Ag<sub>16</sub>SnGe<sub>7</sub>O<sub>24</sub> in P1 by DFT-HSE06 → average volume per atom 14.9 A^3/atom
ZrCO<sub>4</sub> in I4<sub>1</sub>/amd, no spin by DFT-r2SCAN → mass per unit volume 4.92 g cm⁻³, crystal binding energy relative to isolated atoms 6.55 eV per atom
Y<sub>17</sub>CrZr<sub>6</sub>O<sub>36</sub> in P1 by DFT-r2SCAN (remark: the magnetic order is undecided) → magnetic moment per atom 0.05 μ_B/atom
W2Si in Fddd, (101) surface by DFT-PBEsol → E<sub>surf</sub> 2.72 J/m²
strontium metaniobate (SrNb<sub>2</sub>O<sub>6</sub>) in Fm-3m by DFT-HSE06 → theoretical VBM–CBM gap 2.83 eV [lab value: SrNb2O6 (P21/c): band gap = 4.18 eV (powder, UV-vis diffuse reflectance absorption edge)]
Ag<sub>8</sub>CrSb<sub>7</sub>S<sub>8</sub> in P1 by r2SCAN+rVV10 (remark: the magnetic order is undecided) → magnetic moment per atom 0.12 μ_B/atom
ZnBe<sub>4</sub>Te<sub>5</sub> in I-4 by DFT-HSE06 → theoretical VBM–CBM gap 2.75 eV
Ga<sub>2</sub>BiP in I-42d, interstitial H by r2SCAN+rVV10 (remark: may include the filling of a band) → binding energy of a single interstitial H atom -1.39 eV
LiYGe in F-43m by r2SCAN+rVV10 → bulk modulus 52 GPa
Ag<sub>2</sub>PbSe<sub>2</sub> in P-3m1 by rev-vdW-DF2 → enthalpy of formation -0.22 eV per atom
MgCdFe<sub>2</sub>Ti<sub>2</sub>(PO<sub>4</sub>)<sub>6</sub> in R3 by r2SCAN+U → theoretical minimum direct energy gap 2.90 eV, bandgap calculated with spin–orbit coupling (SOC) 2.90 eV
TiZnAl<sub>2</sub> in P4/mmm, (111) facet by DFT-r2SCAN → r2SCAN E<sub>ads</sub>(NH<sub>3</sub>, molecular) -0.76 eV
K2FeC4O4 in Fddd, (113) surface, no spin by DFT-r2SCAN → E<sub>surf</sub> 0.21 J/m²
Sc<sub>2</sub>SbI<sub>2</sub> in R-3m by r2SCAN+rVV10 → shear elastic modulus 16 GPa, elastic modulus (E) 41 GPa
Ruddlesden–Popper Ba<sub>3</sub>Sn<sub>2</sub>O<sub>7</sub>, ion: O, by: vacancy, directions: 3 by r2SCAN (on a learned potential's structures, which DFT didn't relax again where its forces were small, with any size correction from that potential's own relaxations) → migration barrier E<sub>m</sub> for 3D O diffusion by the vacancy mechanism 2.44 eV
ScHf<sub>3</sub>N in Pmn2<sub>1</sub>, single strontium impurity atom by DFT-PBEsol → Sr solution energy E<sub>sol</sub> 2.41 eV, Sr solution enthalpy at saturation 2.41 eV, V(cell with one Sr solute) − V(pristine cell) 9.5 Å3